DFT results

kagome LuMn6Sn6 (space group P6/mmm); PBE; calculated gap between filled and empty bands at the mesh's k-points, which can be wider than the band gap (0 if under 0.1 eV) 0.00 eV
ordered InAlAs0.5P2.5 (space group I-4m2); PBEsol (remark: without LO-TO splitting); highest zone-center phonon frequency 394 cm⁻¹
Li3In2 (space group R-3m), +0.5% biaxial strain in the (0001) plane; r2SCAN; volume 19.0 Å³ per atom [experiment: unstrained Li3In2 (R-3m): volume = 19.18 Å³/atom (diffraction)]
C4Ti3V3 (space group P3m1); HSE03; volume 11.2 Å³ per atom
Zn3CdHgSeTe4 (space group Pm), +3% uniaxial strain along [010], other dimensions held; HSE06; calculated smallest direct gap 0.743 eV
Bi2O7Sr2 (space group C2/m); PBEsol; mean electron effective mass 0.44 electron masses
Al3NbRu4 (space group Cmmm); PET-MAD-S 1.6 (machine-learned potential); formation energy -0.70 eV per atom
Li4Na2O6U (space group P-3m1); r2SCAN+D3(BJ)-ATM; formation energy -2.30 eV per atom